* AlLi$_2$BSe$_4$ (No. 82): r²SCAN electron effective mass 0.42 m_e
* Cu$_3$AsS$_4$ (No. 215), under uniaxial strain of -1% in the [110] direction: HISS (remark: doubtful) calculated smallest direct gap 1.452 eV [lab value: unstrained Cu3AsS4 (Pmn21): smallest direct gap = 1.44 eV (optical and photocurrent spectra)]
* BiYRa$_2$O$_6$ (No. 12): PBEsol (remark: doubtful) hole mass (harmonic mean over directions) 1.483 m_e
* NbTaZr$_2$Ge$_2$ (No. 71), ε$_{biax}$ = +3% in the (001) plane: SCAN+rVV10 density of states within about 0.2 eV of the Fermi level 0.486 states/eV per atom, energy relative to the unstrained cell 31.96 meV/atom, mean in-plane stress, positive in tension 8.789 GPa
* Ga$_7$MgSr$_2$ (No. 21): r²SCAN+D3(BJ) density of states within about 0.4 eV of the Fermi level 0.258 states/eV per atom
* PbSn$_2$Si (No. 122): LDA volume 30.0 Å³/atom
* L12 Al$_3$Zr: revTPSS volume 16.9 Å³/atom [lab value: Al3Zr (I4/mmm): volume = 17.28 Å³/atom (diffraction)]
* Zr$_2$Ge (No. 140): r²SCAN+rVV10 volume 19.9 Å³/atom